Calculated properties

r²SCAN+D4 gives 1T-CrTe2 (P-3m1) a cell length a of 3.840 Å and a c-axis length of 6.127 Å. Measurements on it find a = 3.79, c = 6.1 Å (1T, quoted from earlier experiment).
rev-vdW-DF2 predicts that C14 LaOs2 has a cell length a of 5.351 Å and a c-axis length of 9.231 Å. In the lab, it shows a = 5.419, c = 9.083 Å (MgZn2 type (C14)).
rev-vdW-DF2 predicts that Bi1 P1 S4 (Ibca) has a cell length a of 11.023 Å, a b-axis lattice constant of 10.660 Å and a c-axis length of 19.458 Å. In experiments on it, a = 10.601, b = 11.112, c = 19.661 Å (diffraction, on the paper's own axes).
BLYP predicts that Ag1 I3 O9 Pd1 (P-1) (remark: it relaxed far from the starting structure) has a cell length a of 7.789 Å, a b-axis lattice constant of 9.141 Å, a c-axis length of 8.539 Å, a unit cell angle ∠(b, c) of 65.21 degrees, a unit-cell angle β of 81.16 degrees and a lattice angle γ of 88.10 degrees.
revPBE gives rhodium arsenide (RhAs3) (Im-3) a cell length a of 8.604 Å. In the lab, it shows a = 8.443 Å.
GGA-PBE gives cubic TaC a cell length a of 4.477 Å. Experimentally, it has a = 4.445 Å (X-ray diffraction).
rev-vdW-DF2 gives CdCl2-type NiI2 a cell length a of 3.925 Å and a c-axis length of 19.018 Å. Measurements on NiI2 (R-3m) find a = 3.9 Å (rhombohedral layered, hexagonal setting, XRD).
AM05 gives γ-TiAl (P4/mmm) a cell length a of 2.797 Å and a c-axis length of 4.032 Å. Measurements on TiAl (tetragonal P4/mmm) find a = 2.826, c = 4.074 Å (phase in multiphase Dy-doped Ti-Al alloy, XRD Rietveld refinement).
HSE06+D3 predicts that full-Heusler Ru2TiSn has a cell length a of 6.144 Å.
HSEsol gives L12 YPd3 (Pm-3m) a cell length a of 4.050 Å. In experiments on it, a = 4.061 Å (diffraction).
r²SCAN0 gives Br2 Hg3 Se2 (C2/m) a cell length a of 17.909 Å, a b-axis lattice constant of 9.542 Å, a c-axis length of 9.851 Å and a unit-cell angle β of 90.63 degrees. As measured, it has a = 17.529, b = 9.408, c = 9.775 Å (on the paper's own axes).
vdW-DF-cx predicts that P2 Se5 (P21/c) has a cell length a of 6.877 Å, a b-axis lattice constant of 19.879 Å, a c-axis length of 5.531 Å and a unit-cell angle β of 113.15 degrees.
r²SCAN predicts that alpha-Fe2SiO4 has a cell length a of 10.423 Å, a b-axis lattice constant of 6.054 Å and a c-axis length of 4.820 Å. In the lab, it shows a = 10.448, b = 6.076, c = 4.814 Å (77 K, diffraction, on the paper's own axes).
GGA-PBEsol predicts that CsNbB2O6 (Pmn21) has a cell length a of 7.575 Å, a b-axis lattice constant of 3.975 Å and a c-axis length of 9.757 Å. Experimentally, it has a = 7.527, b = 3.988, c = 9.717 Å (diffraction, on the paper's own axes).
r²SCAN+D3 predicts that rubidium zirconium fluoride (Rb2ZrF6) (P-3m1) has a cell length a of 6.087 Å and a c-axis length of 4.728 Å. In the lab, it shows a = 6.16, c = 4.82 Å (X-ray diffraction).
optB86b-vdW predicts that Ag1 Bi1 P2 S6 (P-1) has a cell length a of 6.407 Å, a b-axis lattice constant of 7.171 Å, a c-axis length of 9.588 Å, a unit cell angle ∠(b, c) of 92.24 degrees, a unit-cell angle β of 91.44 degrees and a lattice angle γ of 95.36 degrees. As measured, Ag1 Bi1 P2 S6 (P-1) has a = 6.383, b = 7.144, c = 9.537 Å (single crystal, 298 K, single-crystal X-ray diffraction, on the paper's own axes).